1. ordered SnS0.25Se0.5Te0.25 (P2/m), at 1.5 GPa: r²SCAN cell volume per atom 27 Å3/atom
2. CuInSb (I4mm): r²SCAN cell volume per atom 22 Å3/atom
3. CsCl-type SrTe (Pm-3m): PET-MAD-S 1.6 (machine-learned potential) cell volume per atom 34 Å3/atom
4. Ga3B3As4Sb2 (P3m1): SCAN+rVV10 cell volume per atom 20 Å3/atom
5. ordered Ga0.5Al0.5P (P3m1): DFT-LDA cell volume per atom 20 Å3/atom
6. Cs2F6NaZn (Fm-3m): GGA-PBEsol cell volume per atom 16 Å3/atom
7. wurtz-kesterite Cu2S4SiZn, -3% isotropic strain within the (001) plane: GGA-PBEsol cell volume per atom 17 Å3/atom [expt.: unstrained Cu2S4SiZn (Pmn21): volume = 18.26 Å³/atom (296 K, diffraction)]
8. Pb3SeTe2 (Pmmn): CHGNet 0.3.0 (machine-learned potential) cell volume per atom 34 Å3/atom
9. GaMo4Se4Te4 (F-43m): GGA-PBEsol cell volume per atom 23 Å3/atom [expt.: volume = 23.03 Å³/atom (diffraction)]
10. FrCsMnF5 (Pmmm): r²SCAN cell volume per atom 22 Å3/atom
11. MgCu2SnTe4 (Amm2): r²SCAN cell volume per atom 30 Å3/atom
12. GaSCl (P21/m): HSE06+D3 cell volume per atom 26 Å3/atom
13. Na2PdS2 (Cmc2_1): PET-OMat-S (machine-learned potential) cell volume per atom 21 Å3/atom
14. Li7Pt (Fm-3m): GGA-PBEsol cell volume per atom 15 Å3/atom
15. CuV3 (Pm-3m): PET-OMAD-S (machine-learned potential) cell volume per atom 13 Å3/atom
16. CoPd (R-3m), at 9 GPa: r²SCAN cell volume per atom 13 Å3/atom
17. VRh3 (Pm-3m), -1.6% biaxial strain in the (001) plane: GGA-PBEsol cell volume per atom 13 Å3/atom [expt.: unstrained VRh3 (Pm-3m): volume = 13.55 Å³/atom (diffraction)]
18. Nb5RuGe2 (P-4m2): r²SCAN cell volume per atom 16 Å3/atom
19. Pd8Sn3 (C2/m): GGA-PBEsol cell volume per atom 16 Å3/atom
20. Mo3WTe2S2Se4 (Pm): r²SCAN+rVV10 cell volume per atom 21 Å3/atom
21. CGaV2 MAX phase, +1.2% isotropic strain within the (10-10) plane: HSEsol cell volume per atom 12 Å3/atom
22. AsCMo3 (Cmcm): PET-OMAD-S (machine-learned potential) cell volume per atom 13 Å3/atom
23. Co4CuNi3 (P2/m): EAM (force field) cell volume per atom 11 Å3/atom
24. C5H9NO6S (P-1), uniaxial strain ∥ [001]: -1.5%: HSE06+D3 cell volume per atom 10 Å3/atom [expt.: unstrained C5H9NO6S (P-1): volume = 10.08 Å³/atom (295 K, diffraction)]
25. HgPb3Se2Te2 (Cmmm), +1.2% isotropic strain within the (010) plane: r²SCAN cell volume per atom 32 Å3/atom
26. TaNb3As2Bi2 (Cm): GGA-PBEsol cell volume per atom 20 Å3/atom
27. Bi2O2Se3Sr2 (C2/m), at 6 GPa: PET-OMAD-S (machine-learned potential) cell volume per atom 21 Å3/atom [expt.: Bi2O2Se3Sr2 (P21/c) at ambient pressure: volume = 24.33 Å³/atom (295 K, diffraction)]
28. Cs2NiO6Te (P-3m1), at 8 GPa: PET-MAD-S 1.6 (machine-learned potential) cell volume per atom 16 Å3/atom
29. Mn6N2SnZn (P4/mmm), uniaxial strain ∥ [100]: +2%: r²SCAN cell volume per atom 13 Å3/atom
30. KNaZn3O4 (Cm): GGA-PBEsol cell volume per atom 13 Å3/atom
31. Nb4AlSn (I422): r²SCAN cell volume per atom 19 Å3/atom
32. C4H8Cl2N8Zn (P21/c), at 1.5 GPa: r²SCAN+D3(BJ) cell volume per atom 11 Å3/atom [expt.: C4H8Cl2N8Zn (P21/c) at ambient pressure: volume = 12.12 Å³/atom (293 K, diffraction)]